Formula	Symmetry	System	Functional	Remark	Result	experiment
silver indium ditelluride	R-3m, no. 166	Zn-for-In substitution, 1 in 7	PBEsol	-	average DOS within approximately ±0.4 eV of the Fermi level 0.482 states/eV per atom	-
Li2CuO2	Immm	-	WC	doubtful: it includes the strain energy of another functional's geometry	heat of formation -1.38 eV atom⁻¹	formation enthalpy = -780.6 kJ/mol (powder, 298 K, HCl solution calorimetry at room temperature)
CaMgH4 (100)	P21/m, no. 11	5.8 Å film	HSE06+D3(BJ)	-	electron affinity (EA) 2.52 eV	-
wurtzite MgO	P63mc	-	HSE06	-	computed Eg^dir 5.084 eV	MgO (Fm-3m): band gap = 7.8 eV
In5GaTe2Se4	P3m1, no. 156	neutral Se-on-Te antisite defect (site 2 of 2), 36-atom cell, from the pure elements	PET-OMat-S+D3(BJ) (machine-learned potential)	-	E_form -0.57 eV	-
Ge5SiP6	Cm, no. 8	freestanding sheet, 2 layers	PBE+D3	-	electron affinity (EA) 4.17 eV	-
ordered Sn0.25Si0.25Ge0.5	Pm, no. 6	-	PW91	-	average DOS within approximately ±0.4 eV of the Fermi level 0.069 states/eV per atom	-
BiAlO3 (100)	C2/m, no. 12	11.8 Å film	PBE	-	electron affinity (EA) 3.40 eV	-
LiPt6Zn	P4/mmm, no. 123	neutral vacant Pt site (next to 2 Li, 8 Pt and 2 Zn), 32-atom cell	PBEsol	-	average DOS within approximately ±0.4 eV of the Fermi level 0.700 states/eV per atom	-
copper indium disulfide (11-20)	P63/mmc, no. 194	3.9 Å film	PBE	-	average distance from each atom to its closest neighbor 2.259 angstrom; separation of the film's two opposite outermost atomic planes 2.539 angstrom; closest atom–atom distance 2.167 angstrom	-
Na6ZnSe4	P63mc, no. 186	Cl-for-Se substitution (7-fold site), 1 in 16	PBEsol	-	substitution energy 0.26 eV	-
Pb2SnS3	P-3m1, no. 164	Bi-for-Pb substitution, 1 in 8	PBE	-	substitution energy 0.94 eV	-
Hf4Zr3ScSi4Ge4	Cm, no. 8	-	PBEsol	-	atomic volume 17.5 Å³/atom	-
ordered InTe0.5Se0.5	C2/m, no. 12	freestanding sheet, 2 layers	HSE06@PBE	-	computed Eg^dir 1.593 eV	-
Nb2CS2	R-3m	Cl substituting for S, 1 in 14	rev-vdW-DF2	-	average DOS within approximately ±0.4 eV of the Fermi level 0.309 states/eV per atom	-
ordered Sb2Se1.5Te1.5	C2/m, no. 12	freestanding sheet, 1 layer	LDA	-	computed Eg^dir 0.863 eV	-